formula; space group; system; functional; remark; volume [Å³ per atom]; experiment
Cu2CdTiTe4; I-42m; under uniaxial strain of -0.5% in the [110] direction; PET-MAD-S 1.6 (machine-learned potential); -; 28.9; -
GeSi2; Imm2; under biaxial strain of -0.8% in the (001) plane; Tersoff (force field); -; 20.7; -
GaB7N8; Imm2; at 1.5 GPa; rev-vdW-DF2; -; 9.4; -
TaSi3C4; P3m1; -; LDA; -; 11.2; -
CaF2-type nickel disilicide; -; under biaxial strain of -1.5% in the (111) plane; vdW-DF-C09; -; 13.1; unstrained NiSi2 (Fm-3m): volume 13.17 Å³/atom (diffraction)
MgZnSeTe; Pmm2; under biaxial strain of +0.5% in the (001) plane; PBEsol+U; -; 27.2; -
W4CoNi; R-3m; -; PBEsol; -; 15.5; -
Ga4PAs3; Pc; -; PBEsol; -; 22.0; -
FeTaS4; Cmmm; -; PBE; -; 18.3; -
RuCo11; Pmm2; under biaxial strain of -1% in the (001) plane; MACE-MPA-0 (machine-learned potential); -; 11.0; -
Ga2PAs; P3m1; P3m1 ordering, 17% unlike pairs; GFN1-xTB (tight binding); -; 23.2; -
Lu2MnAlO6; P4/mmm; -; LDA; -; 9.6; -
Sr2MgReO6; Fm-3m; -; PBEsol; doubtful; 12.2; Sr2MgReO6 (I4/mmm): volume 12.30 Å³/atom (diffraction)
Al2PAs; F-43m; -; GFN1-xTB (tight binding); -; 21.4; -
MoGeSi; I4mm; -; PET-OMat-S (machine-learned potential); -; 14.4; -
CuAuZn2Ge2; R3m; -; PBE; -; 18.0; -
TlAlH4; P4/mmm; -; SevenNet-l3i5 (machine-learned potential); -; 12.7; -
ferric niobate; Cmmm; -; PET-OMat-S (machine-learned potential); -; 11.6; FeNbO4 (P2/c): volume 10.82 Å³/atom (diffraction)
Na4TiP2O9; Cmme; under uniaxial strain of +1% in the [001] direction; PET-OMAD-S (machine-learned potential); -; 13.1; -
Ta2AsP; Imm2; -; PBEsol; -; 16.3; -
IrNiGeSi; P21/m; -; PET-OMat-S (machine-learned potential); -; 14.3; -
cubic caesium tin iodide; Pm-3m; under biaxial strain of -0.8% in the (111) plane; PBE; -; 49.8; unstrained CsSnI3 (Pnma): volume 43.59 Å³/atom (300 K, diffraction)
Ti7NiSi8; Pm; -0.75% biaxial strain in the (001) plane; PET-OMat-S (machine-learned potential); -; 14.5; -
ilmenite-type magnesium metastannate; -; -; r²SCAN; -; 11.3; -
In4P3Sb; Amm2; -; SevenNet-0 (machine-learned potential); -; 28.9; -
LiCuB2C2; P-3m1; -; PET-OMat-S (machine-learned potential); -; 7.9; -
sinoite (disilicon dinitride oxide); -; under uniaxial strain of +1% in the [010] direction; PBE; -; 12.3; unstrained Si2N2O (Cmc21): volume 11.82 Å³/atom (diffraction)
Co2NiSi6; Cmmm; -; GFN1-xTB (tight binding); -; 14.0; -
Fe6Co5Ni; Pmmm; -; PBE; -; 11.5; -
GaAl5P6; Cm; -; SevenNet-0 (machine-learned potential); -; 20.9; -
Bi2O2Se; I4/mmm; -0.8% uniaxial strain along [001]; PBEsol; -; 18.1; unstrained Bi2O2Se (I4/mmm): volume 18.49 Å³/atom (diffraction)
tungsten tetraboride; Immm; under biaxial strain of -0.75% in the (001) plane; MACE-MPA-0 (machine-learned potential); -; 8.6; unstrained WB4 (P63/mmc): volume 7.42 Å³/atom (diffraction)